{"formula": "RbTh₂(AsO₄)₃", "sg": "C2/c", "xc": "r²SCAN", "formation enthalpy [eV atom⁻¹]": -2.45}
{"formula": "TiRu₂OsAl₂", "sg": "P4/mmm", "xc": "r²SCAN", "formation enthalpy [eV atom⁻¹]": -0.75}
{"formula": "HfTiO4", "sg": "C2", "xc": "r²SCAN", "formation enthalpy [eV atom⁻¹]": -3.53, "experiment": "HfTiO4 (orthorhombic alpha-PbO2 type, disordered, Pbcn): formation enthalpy -2034 kJ/mol, or -3.513 eV/atom (powder, 298 K, oxide-melt solution calorimetry with tabulated oxide enthalpies)"}
{"formula": "Zr₃Fe₅Co₃Al", "sg": "R3m", "xc": "r²SCAN", "formation enthalpy [eV atom⁻¹]": -0.22}
{"formula": "Cu₂Ti₅O₁₂", "sg": "P2₁/c", "xc": "r2SCAN+U", "formation enthalpy [eV atom⁻¹]": -2.73}
{"formula": "Ga₅Rh₃GeO₁₄", "sg": "R3", "xc": "r²SCAN", "formation enthalpy [eV atom⁻¹]": -1.60}
{"formula": "Ti₈Ga₄Ge₁₂H", "sg": "Cm", "case": "NM calculation", "xc": "r²SCAN", "formation enthalpy [eV atom⁻¹]": -0.40}
{"formula": "ordered Ga₀.₂₅Al₀.₇₅Sb", "sg": "Pmn2₁", "xc": "r2SCAN+rVV10", "formation enthalpy [eV atom⁻¹]": -0.21}
{"formula": "AgAlSnSe₄", "sg": "I4̄", "xc": "HSE06", "formation enthalpy [eV atom⁻¹]": -0.61}
{"formula": "ordered ZnSe₀.₁₂₅S₀.₈₇₅", "sg": "Pmn2₁", "xc": "r2SCAN+rVV10", "formation enthalpy [eV atom⁻¹]": -0.95}
{"formula": "MoB₄", "sg": "P3̄m1", "xc": "r2SCAN+rVV10", "formation enthalpy [eV atom⁻¹]": -0.26}
{"formula": "Fr₃SbTe₃", "sg": "P2₁3", "xc": "r2SCAN+D4", "formation enthalpy [eV atom⁻¹]": -0.92}